DFT results

When a 2D sheet of triclinic TlAsS2 (#2) (layer number N = 1) is calculated with HSE06, the ionization potential is 5.38 eV.
We ran r2SCAN on a 2D sheet of rhombohedral Mn3PtS8 (#166) (N = 2 layers) and found that its ionization potential is 6.18 eV.
When the rhombohedral thorium nitride fluoride(10-10) surface (#166) (d_slab = 3.4 Å) is calculated with sX-LDA, the ionization potential is 5.38 eV.
When the tetragonal Tl2ZnF4(100) surface (#139) (d_slab = 4.1 Å) is calculated with EV93, the ionization potential is 5.94 eV.
We ran r2SCAN on the monoclinic Ba2CN2I2(010) surface (#12) (d_slab = 7.1 Å) and found that its ionization potential is 4.93 eV.
When a 2D sheet of 3R-tungsten(IV) sulfide (N = 2 layers) is calculated with rev-vdW-DF2 (remark: doubtful), the ionization potential is 5.57 eV. Experiment gives WS2 (R3m) an ionisation energy of 5.74 eV (film, 1 layer).
When the monoclinic In2ZrCl6(001) surface (#12) (d_slab = 11.5 Å) is calculated with PBEsol, the ionization potential is 6.67 eV.
When a thin film exposing the (001) face of Ca2CdO3 (~10 Å slab cut parallel to {110} of the cubic parent structure, with Sr occupying the outermost Ca sites) is calculated with PBEsol+D4, the ionization potential is 2.76 eV.